{"compound": "Ge5Se7", "space_group": "C2/m", "system": "+1% uniaxial strain along [100]", "method": "r²SCAN", "remark": "doubtful", "density of states within about 0.4 eV of the Fermi level [states/eV per atom]": 0.250}
{"compound": "B3 MgSe", "system": "+3.38% shear strain between [001] and [110]", "method": "HSE", "mean distance to the nearest neighbour [Å]": 2.568, "shortest distance from Mg to its first shell of neighbours [Å]": 2.568, "longest distance from Mg to its first shell of neighbours [Å]": 2.589}
{"compound": "Sr2MgHgAs4", "space_group": "I-4m2", "method": "r²SCAN", "density of states within about 0.2 eV of the Fermi level [states/eV per atom]": 0.149}
{"compound": "YScInN3", "space_group": "Imm2", "method": "GGA-PBEsol", "lattice constant a [Å]": 3.310, "lattice constant b [Å]": 4.694, "lattice constant c [Å]": 9.823, "density [g/cm³]": 6.325, "mean distance to the nearest neighbour [Å]": 2.286, "shortest distance from Sc to its first shell of neighbours [Å]": 2.245}
{"compound": "NbW3Ni4Ge4", "space_group": "Pm", "system": "+1.5% biaxial strain in the (001) plane", "method": "r²SCAN", "longest distance from Ni to its first shell of neighbours [Å]": 2.407, "strain normal to the (001) plane [%]": -1.537}
{"compound": "K4HgP2", "space_group": "R-3m", "system": "+0.5% biaxial strain in the (11-20) plane", "method": "GGA-PBEsol", "volume [Å³ per atom]": 35.1, "experimental value": "unstrained K4HgP2 (R-3m): volume 35.78 Å³/atom (diffraction)"}
{"compound": "PtRhNiAl3", "space_group": "P4mm", "system": "+1.2% uniaxial strain along [110]", "method": "r²SCAN", "volume [Å³ per atom]": 13.2}
{"compound": "WCo7", "space_group": "Fm-3m", "method": "r²SCAN", "density [g/cm³]": 11.10, "mean distance to the nearest neighbour [Å]": 2.508, "lattice constant a [Å]": 7.093, "mean distance from the Co site to its 12 nearest neighbours [Å]": 2.508}
{"compound": "Rb2LaReN4", "space_group": "I-4", "system": "on the lattice of K2LaReN4", "method": "HSE", "remark": "doubtful: it relaxed to a cell whose proportions differ from the given one's by over 8%", "theoretical smallest direct gap [eV]": 3.120}
{"compound": "SnPb7Se4Te4", "space_group": "Pm", "method": "rev-vdW-DF2", "volume [Å³ per atom]": 31.6}
{"compound": "GaAl3P3Bi", "space_group": "R3m", "method": "MACE-MPA-0 (machine-learned potential)", "elastic constant C44 [GPa]": 27.69, "Poisson's ratio (Hill average)": 0.317, "longitudinal speed of sound in a polycrystal [km/s]": 5.385, "transverse speed of sound in a polycrystal [km/s]": 2.788, "elastic Debye temperature [K]": 325.1}
{"compound": "FeIr2Ga3", "space_group": "P4/mmm", "method": "HSE", "theoretical band gap [eV]": 0.00}
{"compound": "Ti4NbGa3", "space_group": "I4/mmm", "method": "r²SCAN", "theoretical band gap [eV]": 0.00}
{"compound": "OsPd8", "space_group": "I4/mmm", "method": "GGA-PBEsol", "bulk modulus [GPa]": 222}
{"compound": "Ag2O", "space_group": "R-3m", "method": "vdW-DF2", "volume [Å³ per atom]": 16.7, "experimental value": "Ag2O (Pn-3m): volume 17.50 Å³/atom (diffraction)"}
{"compound": "CuGa2PS2", "space_group": "I-4m2", "method": "GGA-PBEsol", "elastic constant C13 [GPa]": 67.92, "elastic constant C33 [GPa]": 120.9, "elastic constant C44 [GPa]": 53.79, "Poisson's ratio (Hill average)": 0.293, "longitudinal speed of sound in a polycrystal [km/s]": 5.687, "transverse speed of sound in a polycrystal [km/s]": 3.075}
{"compound": "MgZn4Se2Te3", "space_group": "R3m", "system": "+2% uniaxial strain along [11-20], other dimensions held", "method": "HSE", "theoretical smallest direct gap [eV]": 1.511}
{"compound": "Mo4S6TeSe", "space_group": "Pm", "method": "LDA", "hole mass (harmonic mean over directions) [m_e]": 0.890}
{"compound": "C5FeS5", "space_group": "C2/c", "system": "at 2 GPa", "method": "rev-vdW-DF2", "hole mass (harmonic mean over directions) [m_e]": 1.656}
{"compound": "Y5N", "space_group": "R-3m", "system": "-2.25% uniaxial strain along [1-100]", "method": "r²SCAN", "density of states within about 0.2 eV of the Fermi level [states/eV per atom]": 0.998, "energy relative to the unstrained cell [meV/atom]": 3.890, "uniaxial stress, positive in tension [GPa]": -2.032}
{"compound": "Ti8Cr", "space_group": "I4/mmm", "method": "HSEsol", "theoretical band gap [eV]": 0.00}
{"compound": "BaCu4As2", "space_group": "R-3m", "system": "-0.8% biaxial strain in the (0001) plane", "method": "HSE", "theoretical band gap [eV]": 0.00}
{"compound": "CaCoGe", "space_group": "P4/nmm", "system": "at 9 GPa", "method": "HSE", "volume [Å³ per atom]": 16.9}
{"compound": "LaLuSb2", "space_group": "P4/mmm", "method": "SCAN", "density of states within about 0.2 eV of the Fermi level [states/eV per atom]": 0.098}